DFT results

Compound & Space group & Case & Theory & Remark & Result & measured \\
\hline
Al$_{2}$In$_{3}$As$_{3}$P$_{2}$ & Cm, no. 8 & - & r2SCAN & - & atomic volume 25.0 Å³/atom & - \\
IrCd2 & Fm-3m & - & PBEsol & without LO-TO splitting & top zone-centre optical mode 148 cm-1 & - \\
Ca$_{2}$SrO$_{3}$ & P-3m1, no. 164 & - & r2SCAN & - & orientationally averaged effective hole mass (harmonic average) 0.882 m_0 & - \\
zinc silicon diarsenide & R3m, no. 160 & +2% equibiaxial strain in (11-20) & r2SCAN & - & DOS near E$_{F}$ (about ±0.2 eV) 0.111 states/eV per atom; E$_{strain}$ 6.561 meV per atom; mean in-plane stress (negative in compression) 2.414 GPa & - \\
anti-CdI2-type ditantalum carbide & - & - & HSEsol & - & atomic volume 13.5 Å³/atom & volume = 13.77 Å³/atom (293 K, diffraction) \\
CoTeI & Pmmn, no. 59 & - & SCAN & - & DOS near E$_{F}$ (about ±0.2 eV) 0.311 states/eV per atom & - \\
Ga$_{3}$MgBa & F222, no. 22 & - & r2SCAN+D3(BJ)-ATM & - & atomic volume 23.3 Å³/atom & - \\
AlGaZn$_{2}$Ca & I-4m2, no. 119 & - & PBEsol & - & bulk modulus B$_{0}$ 66 GPa & - \\
CuNiAs & F-43m, no. 216 & - & PBEsol & - & formation enthalpy -0.09 eV/atom & - \\
strontium chromate(VI) & I4$_{1}$/amd, no. 141 & - & PBEsol & - & electron effective mass m* 1.34 m_0 & - \\
Sc2InAlN4 & C2/m & -2.4% uniaxial strain along [100] & r2SCAN & - & atomic volume 10.8 Å³/atom & - \\
GaKPH & P3m1, no. 156 & - & PBEsol & - & formation enthalpy -0.40 eV/atom & - \\
InPdHf$_{2}$ & P4/mmm, no. 123 & same cell size and shape as Hf$_{2}$CuIn & HISS & - & calculated bandgap 0.00 eV & - \\
InAuAt$_{4}$ & I-4, no. 82 & - & PET-MAD-S 1.6 (machine-learned potential) & - & minimum optical phonon frequency ω$_{min}$ at the Γ point (imaginary modes negative) 15.35 cm-1 & - \\
L12 Mn$_{3}$Ge & Pm-3m, no. 221 & -2.4% strain applied along the [001] axis & PBEsol & without LO-TO splitting & top zone-centre optical mode 309 cm-1 & - \\
AuRb$_{2}$Cs$_{2}$Br$_{3}$ & Cmmm, no. 65 & - & PET-MAD-S 1.6+D3(BJ) (machine-learned potential) & - & atomic volume 43.9 Å³/atom & - \\
FeCr$_{3}$W$_{2}$ & Amm2, no. 38 & same cell size and shape as W$_{2}$Cr$_{3}$Mo & optB88-vdW & - & DOS near E$_{F}$ (about ±0.2 eV) 1.042 states/eV per atom; spin polarization ratio near the Fermi energy 32.57 %; maximum spin magnetic moment on a single atom 1.813 μB & - \\
HfMgSiO$_{5}$ & Cc, no. 9 & - & TASK & - & electron effective mass m* 1.14 m_0 & - \\
Al$_{4}$NbTi & F-43m, no. 216 & - & MACE-MPA-0 (machine-learned potential) & - & minimum optical phonon frequency ω$_{min}$ at the Γ point (imaginary modes negative) 105.8 cm-1 & - \\
Zn$_{2}$HgCdSe$_{4}$ & Cm, no. 8 & +1% strain applied along the [100] axis & Stillinger-Weber (force field) & - & minimum optical phonon frequency ω$_{min}$ at the Γ point (imaginary modes negative) 60.12 cm-1 & - \\
PtFe$_{3}$B$_{2}$ & Fmm2, no. 42 & - & vdW-DF & - & magnetization M 1.13 Bohr magnetons per atom & - \\
SnAuRuTi & I-4m2, no. 119 & - & PBEsol & - & DOS near E$_{F}$ (about ±0.2 eV) 0.874 states/eV per atom; average electron speed at the Fermi level 2.366 10⁵ m/s; G$_{H}$ 44.43 GPa; isotropic Young's modulus in the Voigt–Reuss–Hill (VRH) scheme 123.2 GPa; elastic stiffness constant C$_{11}$ 213.7 GPa; elastic stiffness constant C$_{12}$ 171.2 GPa & - \\
elemental nitrogen & P-1, no. 2 & - & GW (G0W0@r2SCAN) & - & calculated smallest direct gap 13.75 eV & N2 (Pa-3): optical gap = 8.5 eV (film, 6 K, VUV absorption) \\
Mg2Hg2ZnS5 & R3m & - & PBEsol & - & minimum optical phonon frequency ω$_{min}$ at the Γ point (imaginary modes negative) 20.08 cm-1 & - \\